Simulation summary

| compound | space group | case | method | remark | computed band-gap energy [eV] | experimental value |
|---|---|---|---|---|---|---|
| CoAg2Cu2 | Fmmm | - | hybrid DFT (HSE06) | - | 0.00 | - |
| Y2SnS | I41/amd | - | DFT (LDA) | - | 0.00 | - |
| (100) PbHg4Se5 surface | Imm2 | film thickness 4.4 Å | HISS | - | 2.58 | - |
| Pb3Sn2Se5 | Immm | (001) surface, 10.7 Å film | hybrid DFT (HSE06) | - | 0.39 | - |
| (010) Pt2Cu surface | Cmcm | film thickness 11.5 Å | DFT (r2SCAN) | - | 0.00 | - |
| WMoS2Se2 | P2/m | sheet, number of layers: 3 | HISS+SOC | - | 1.64 | WMoS2Se2 (alloy, P63/mmc): optical gap 1.74 eV (nanostructure, UV-Vis absorbance) |
| BaNi2Si | - | (100) film, thickness t ≈ 10 Å | HISS+SOC | - | 0.00 | - |
| (110) beta-Co2P2O7 surface | - | film thickness 5.0 Å | PBEsol+DMFT | - | 5.46 | - |
| CaIrO3 | R-3 | - | DFT (r2SCAN) | - | 0.00 | CaIrO3 (post-perovskite, Cmcm): band gap 0.34 eV (resistivity) |
| Ag8In3 | C2/m | - | hybrid DFT (HSE06) | - | 0.00 | - |
| (010) Ti4MoBi surface | C2/m | film thickness 5.1 Å | DFT-PBEsol | - | 0.00 | - |
| Mg6In8Ga | R-3 | - | hybrid DFT (HSE06) | - | 0.00 | - |
| (10-10) RhGe4 surface | P3121 | film thickness 14.3 Å | optPBE-vdW | - | 0.00 | bulk RhGe4 (hexagonal, P3121): band gap 0 eV (a metal, no gap) |
| Sn2ZrF8 | C2/m | sheet, 2 layers | hybrid DFT (HSE06) | - | 5.37 | - |
| Ga2TeSe4 | I4/m | - | hybrid DFT (HSE06) | - | 2.29 | - |
| Pt3PdSe8 | R-3m | - | optB86b-vdW | - | 0.00 | - |
| Ni7PdCu4Sn4 | Pmmm | - | DFT (LDA) | - | 0.00 | - |
| InGeTe3 | R-3 | - | HSE06+D3 | - | 1.24 | - |
| CsNaZnS2 | C2/c | (100) surface, 10.0 Å film | DFT-PBEsol | - | 1.60 | - |
| TlHgCl3 | Pnma | - | DFT (LDA) | - | 2.51 | band gap 2.74 eV (single crystal, 292 K, optical absorption edge) |
| (11-20) CsPbTlBr6 surface | P312 | film thickness 3.8 Å | PBEsol+D3(BJ) | - | 1.94 | - |
| InGaSeTe | P63mc | sheet, number of layers: 3 | r2SCAN+D3(BJ) | - | 0.98 | - |
| Sc4AgCu | P4/mmm | - | HISS | - | 0.00 | - |
| (010) Mn2Ta2O7 surface | C2/m | film thickness 8.9 Å | hybrid DFT (HSE06) | not the ground state | 4.08 | - |
| NbVSb4 | Cm | - | hybrid DFT (HSE06) | - | 0.00 | - |
| (101) IrPtSn4 surface | P4/mmm | film thickness 11.1 Å | hybrid DFT (HSE06) | - | 0.00 | - |
| TiTaSn | - | (001) film, thickness t ≈ 7 Å | HISS | - | 0.00 | - |
| ZrSn2Se6 | R-3 | - | DFT (r2SCAN) | - | 0.49 | - |
| (010) Hf5Zn surface | Cmmm | film thickness 12.9 Å | hybrid DFT (HSE06) | - | 0.00 | - |
| Sc4As2PS | Imma | - | hybrid DFT (HSE06) | - | 0.00 | - |
| MgRh3In2 | P-3m1 | (10-10) surface, 11.6 Å film | DFT (LDA) | - | 0.00 | - |
| TaW3 | - | (010) film, thickness ≈ 9 Å, indexed as {110} in the underlying cubic cell | DFT-PBEsol | - | 0.00 | - |